First-principles data

| Compound | Space group | Case | Functional | Remark | Theoretical VBM–CBM gap [eV] | lab value |
|---|---|---|---|---|---|---|
| Rb2Li2SnO4 (rubidium lithium tin oxide) | C2/m, monoclinic | - | DD-RSH-CAM | - | 6.21 | - |
| Zn-Ag-Cu compound Zn3AgCu2 | P4/mmm, tetragonal | - | HISS+SOC | doubtful: it relaxed to a cell whose proportions differ from the given one's by over 8% | 0.00 | - |
| Ti-V-Rh compound Ti2VRh9 | P-3m1, trigonal | - | MS-PBEl | - | 0.00 | - |
| Pt4S3Se3Te2 | P3m1, trigonal | - | HSE06 | - | 0.21 | - |
| BrCl3Cs2I2Sn | Fmm2, orthorhombic | (100) biaxial strain, ε = +1% | DD-RSH-CAM | - | 3.45 | - |
| BeZnTe2 (beryllium zinc telluride) | P-4m2, tetragonal | +1.6% uniaxial deformation along [110] | HSE06 | - | 2.56 | - |
| Se5TeTi2 | Pm, monoclinic | - | r2SCAN | - | 0.00 | - |
| Cu2NiSiO4 | P2/m | +1.6% uniaxial strain along [001], other dimensions held | HSE06 | - | 2.81 | - |
| Ga5P3Sb2 | R3m | +1.6% uniaxial strain along [11-20] | HISS | - | 0.68 | - |
| BaFScSe2 | P4/mmm, tetragonal | lattice fixed to that of BaScS2F | HSE06 | - | 1.57 | - |
| Mg3Nd | Fm-3m | - | r2SCAN | - | 0.00 | - |
| MnFe7N2 | I4/mmm | - | HSE06 | - | 0.00 | - |
| Se3TeZn4 | Cm, monoclinic | - | PBEsol | - | 0.82 | - |
| CuAl2BiSe2 (copper aluminum bismuth selenide) | I-4m2, tetragonal | - | M05-2X | - | 2.84 | - |
| F2Ge4KMg2NaO10 | C2/m, monoclinic | lattice fixed to that of KNaMg2Si4O10F2 | HSE06 | - | 5.71 | - |
| In2SSe2 | I41md, tetragonal | - | LDA | - | 1.25 | - |
| diamond (carbon) | - | - | mBJ | - | 4.95 | band gap = 5.5 eV (diamond) |
| HfSnS4 | C2/m | - | r2SCAN+D3(BJ) | - | 0.53 | - |
| Sn2HfO4 | P42/mbc | - | HSE06 | - | 2.71 | - |
| Mg2CdZnO4 (magnesium cadmium zinc oxide) | R-3m, rhombohedral | +2% uniaxial deformation along [0001] | HSE06 | - | 3.28 | - |
| AtHg | F-43m, cubic | lattice fixed to that of AgAt | HSE06 | - | 0.00 | - |
| La2Se3 | C2/m | - | HSE06 | - | 2.50 | La2Se3 (I-43d): band gap = 2.3 eV |
| CsRbKP (cesium rubidium potassium phosphide) | F-43m, cubic | - | r2SCANh | - | 2.00 | - |
| Ti-Ir-Ni-Zn compound Ti3Ir2NiZn3 | P-62m, hexagonal | - | WC | - | 0.00 | - |
| GeNbS6Zr | P3m1, trigonal | - | HSE06 | - | 0.00 | - |
| barium monoaluminate | I41/a, tetragonal | - | r2SCAN | - | 3.10 | BaAl2O4 (P63): band gap = 5.8 eV (approximate) |
| CdInPd3Si (cadmium indium palladium silicide) | R3m, rhombohedral | - | HSE03 | - | 0.00 | - |
| ZrTa2TiB4 (zirconium tantalum titanium boride) | Pmm2, orthorhombic | - | HSE06 | - | 0.00 | - |
| Sc2In2S (scandium indium sulfide) | R-3m, rhombohedral | - | HISS | - | 0.00 | - |
| anti-K2NiF4-type Ca4OP2 | - | - | DD-RSH-CAM | - | 2.25 | - |
| barium calcium tungstate | C2/m, monoclinic | - | HSE06 | - | 4.35 | Ba2CaWO6 (I4/m): band gap = 3.6 eV (powder, diffuse reflectance) |
| gamma-CdH2O2 | - | - | GW (G0W0 from PBEsol) | - | 3.32 | CdH2O2 (P-3m1): band gap = 4.45 eV (nanostructure, 40 nm, optical absorption) |